Experimentally, Ag2HgI4 (I-4) has a density of 6.02 g/cm³. According to DFT-r2SCAN, Ag2HgI4 (P21) has a ρ of 5.64 g cm⁻³ and a cohesive energy per atom of 1.92 eV per atom.
According to r²SCAN+rVV10, SrAl2Te4 (I422) has an ε(0) of 11.
According to r²SCAN+rVV10, Y5C2I8 (C2/m) has a plasma frequency anisotropy ωp,max/ωp,mid of 8.2.
According to r²SCAN+U, Li6V9O8(PO4)4 (P-3m1) has a ρ of 4.07 g cm⁻³ and an energy relative to competing phases of 110 meV per atom.
At the a constant relaxation time in r²SCAN level, Na3Pb2La3Se8 (C222) (temperature: 300, doping: 18) shows a constant-τ Seebeck coefficient α (n-type, carrier concentration 10¹⁸/cm³, 300 K) of -436 uV/K and a p-type Seebeck coefficient S at 10¹⁸ cm⁻³ and 300 K (CRTA) of 487 uV/K.
At the r²SCAN+rVV10 level, CsAs3O5 (P21/c) shows an E_form of -1.5 eV per atom.
At the r²SCAN+rVV10 level, ordered Sn0.5Ge0.5ClF (Pc) shows an E_form of -1.7 eV per atom.
At the r²SCAN+rVV10 level, antimony tribromide (Cmcm) shows a nuclear quadrupole coupling constant (NQCC) of ¹²¹Sb of 1.26 mm/s.
According to r²SCAN+rVV10, CsBi2ClF6 (Pnnm) (remark: without LO-TO splitting) has a highest-frequency Γ mode without LO–TO splitting of 470 cm⁻¹.
According to r²SCAN+rVV10, Rb2NiBr6 (I4/mmm) has an E_form of -1.1 eV per atom.
At the DFT-r2SCAN level, CsTe2O6 (R-3m) shows a lattice contribution to the thermal conductivity at 300 K (directional average, single isotope per element, r2SCAN + BTE) of 2.56 W/(m K) and a τ_4ph⁻¹/τ_tot⁻¹ for heat-carrying modes (r2SCAN-BTE, T = 300 K) of 14 %.
At the DFT-r2SCAN level, Ti3O3N2 (Cmcm) shows a ρ of 3.99 g cm⁻³ and a cohesive energy per atom of 6.62 eV per atom.
According to DFT-r2SCAN, barium magnesium carbonate (R-3c) has a rigidity modulus of 29 GPa and a Young's modulus of 76 GPa.
At the DFT-r2SCAN level, Hf3Mo2ReGe3 (Amm2) (remark: the magnetic order is undecided) shows a net magnetic moment μ of 0.1 Bohr magnetons per atom.
According to DFT-HSE06, ordered Cs0.5Rb0.5CuSe (P21/m) has a theoretical band gap of 2.6 eV.
At the PBE0 level, ordered Mg0.5Zn1.5TiO4 (C2/c) shows an E_form of -2.5 eV per atom.
At the DFT-r2SCAN level, Sr6Mg2(CO4)(BO3)4 (Fd-3) shows an E_form of -2.8 eV per atom.
At the DFT-r2SCAN level, NaCuO2 (C2/m) shows a largest principal effective mass of holes of 19.13 mₑ, a density of states effective mass of holes mdh of 5.50 mₑ, a VB1–VB2 splitting at the VBM of 1.47 eV and a smallest separation ΔE_min to the next band for near-edge hole states of 0.88 eV.
At the r²SCAN+rVV10 level, Rh2PtBe4 (I4/mmm) shows an average volume per atom of 10 Å^3/atom.
Experimentally, CsBrF6 (R-3) has a volume of 17.48 Å³/atom (diffraction). At the DFT-r2SCAN level, CsBrF6 (R-3) shows an average volume per atom of 18 Å^3/atom.
At the DFT-r2SCAN level, LiCuThI6 (P3) shows an effective electron mass mn* in the direction of lowest mass of 1.70 mₑ, an effective electron mass mn* in the direction of largest mass of 6.11 mₑ, an electron density-of-states effective mass of 4.16 mₑ, a vertical energy gap from the conduction band edge to the next band up of 0.21 eV, a minimum energy separation to the next conduction band for states near the CBM of 0.12 eV and a hole effective mass in the lightest direction of 1.44 mₑ.
At the DFT-HSE06 level, Cs2SrPbF6 (I4/m) shows a theoretical smallest direct band-gap energy Eg,dir of 6.49 eV.
At the HSE06 with spin-orbit coupling level, TlGeBr2Cl (Cm) shows a HSE06 Rashba coefficient αR at the VBM of 0.21 eV Å, an overall single-axis fraction of the CBM spin texture (HSE06) of 85 %, a HSE06 lowest direct band gap minus fundamental band gap, both including spin–orbit coupling of 0.00 eV, a HSE06-calculated overall uniaxial share of spin polarisation at the valence band edge of 52 % and a HSE06 VBM valley splitting of 0.000 meV.
According to Boltzmann equation in PET-MAD, on a structure that the potential relaxed and DFT didn't, LaLuS3 (Pnma) (temperature: 300) has an average lattice thermal conductivity at 300 K from the Boltzmann transport equation with a machine-learned potential of 2.09 W/(m K), a phonon thermal conductivity in the direction of highest conductivity at 300 K from Boltzmann transport calculations with an ML potential of 2.40 W/(m K), a lowest directional lattice thermal conductivity at 300 K from the Boltzmann transport equation with a machine-learning interatomic potential of 1.86 W/(m K), an anisotropy factor κ_lat(max)/κ_lat(min) at T = 300 K from the BTE with MLIP force constants of 1.29, a MLIP-BTE average κ_lat at 300 K with no isotope scattering of 2.09 W/(m K) and an average phonon linewidth-to-frequency ratio at 300 K from the Boltzmann transport equation with a machine-learned interatomic potential of 2.2 %.
According to DFT-r2SCAN, PbInBr3 (Cmcm) has a net magnetic moment μ of 0.0 Bohr magnetons per atom.
Experimentally, Li4P2S6 (trigonal P321) has a band gap of 3.74 eV (powder, diffuse reflectance spectroscopy). At the DFT-HSE06 level, lithium hexathiohypodiphosphate (P-31m) shows a theoretical smallest direct band-gap energy Eg,dir of 3.69 eV and a ρ of 2.23 g cm⁻³.
According to DFT-r2SCAN, Ca2IrH5 (I4mm) has a highest Γ-point phonon frequency without LO–TO splitting of 2036 cm⁻¹, a minimum optical vibrational frequency of 153 cm⁻¹ and a vibrational frequency of hydrogen moving in phase with its own copies of 1209 cm⁻¹.
According to DFT-r2SCAN, LuIr2BeB (Cmcm) has an E_form of -0.8 eV per atom.
According to DFT-PBEsol, SrPt2Si2 (I4/mmm) has an E_form of -0.9 eV per atom.
According to DFT-r2SCAN, BaYbIn2Sn2 (P-6m2) has an E_form of -0.6 eV per atom.
At the DFT-r2SCAN level, CaSn2N2 (P-3m1) shows a ρ of 5.52 g cm⁻³ and an energy relative to competing phases of 80 meV per atom.
According to DFT-r2SCAN, Pd2ZnAl (P4/mmm) has a net magnetic moment μ of 0.0 Bohr magnetons per atom.